Simulation summary

* chalcopyrite LiInSe₂: GW (G₀W₀@r2SCAN) calculated minimum vertical band gap 3.013 eV; vs experiment: LiInSe2 (Pna21): band gap 2.86 eV
* AlSi₃C₃N (Pm), lattice parameters set to GaSi₃C₃N values: M08-HX calculated minimum vertical band gap 6.772 eV
* PbGe₇ (I4̄2m): DFT (PBEsol) DOS within ~0.2 eV of E_F 0.056 states/eV per atom, Voigt–Reuss–Hill shear modulus 37.12 GPa, Hill-averaged Young's modulus 91.96 GPa, elastic constant C11 95.00 GPa, elastic constant C12 40.40 GPa, elastic constant C13 40.64 GPa
* Hf₂ZnAl₃ (R3̄m): HSE06 hybrid DFT lowest ω_opt(Γ) (< 0 if imaginary) 119.9 cm^-1
* BaMg2PtAu (I4mm): optB88-vdW DOS within ~0.2 eV of E_F 0.419 states/eV per atom
* MoSnS₄ (I4̄): PBEsol+DMFT calculated energy band gap 0.30 eV
* PdInSn (F4̄3m): HSE06 hybrid DFT lowest ω_opt(Γ) (< 0 if imaginary) 124.8 cm^-1
* BaMgS2 (Cmcm): DFT-LDA effective mass of electrons 0.44 m_0
* InPbSb₂ (R3̄m): HSE06 hybrid DFT Debye temperature Θ_D from the average sound velocity 176.8 K
* Ga₂Al₅As₂Sb₅ (R3m), +2.4% strain applied along the [0001] axis: Hartree-Fock E_strain 6.609 meV per atom, applied uniaxial stress (σ > 0 for tension) 3.084 GPa
* MnCoNi₁₀ (C2/m): MACE-MPA-0 (machine-learned potential) atomic volume 11.1 Å³ per atom
* SnSi5 (I-4m2): SCAN0 calculated minimum vertical band gap 1.767 eV
* YInOSe₂ (P4/nmm): DFT-LDA atomic volume 20.2 Å³ per atom
* CaSc₂In₃ (P4/mmm): TM DOS within ~0.2 eV of E_F 0.734 states/eV per atom
* TaPt₃ (Pm3̄m): rev-vdW-DF2 bulk modulus B_0 275 GPa
* Ba₂ZnSeO₆ (Fm3̄m), -1.2% biaxial strain parallel to (001): PET-MAD-S 1.6+D3(BJ) (machine-learned potential) E_strain 1.886 meV per atom, average of the two in-plane principal stresses (tension taken as positive) -2.095 GPa
* BaSr3CaO5 (Cm): DFT (PBEsol) Debye temperature Θ_D from the average sound velocity 414.3 K
* ZnPdNiIn (F4̄3m): LAK E_form -0.25 eV/atom
* scheelite SrWO₄ (I4₁/a): WC E_form -2.68 eV/atom; vs experiment: formation enthalpy -1639 kJ/mol (298 K, Barin's thermochemical tables)
* Ba₃Sc₄O₉ (R3̄m): r2SCAN meta-GGA calculated minimum vertical band gap 4.218 eV
* Pb₂GeSn (R3̄m): r2SCAN+SOC DOS within ~0.2 eV of E_F 0.154 states/eV per atom
* Cs₃KS₂ (P4̄m2): SevenNet-l3i5+D3(BJ) (machine-learned potential) bulk modulus B_0 16 GPa
* Mg₂PtAl (P6₃/mmc): r2SCAN-L atomic volume 17.6 Å³ per atom
* BSF (P3m1): rev-vdW-DF2 lowest ω_opt(Γ) (< 0 if imaginary) 241.5 cm^-1, average lattice thermal conductivity at 300 K 22.90 W/m·K, lattice contribution to the thermal conductivity normal to the c axis at 300 K 33.06 W/m·K, κ_L,c(300 K) 2.573 W/m·K, orientation-averaged phonon thermal conductivity at 300 K for isotopically pure material 23.34 W/m·K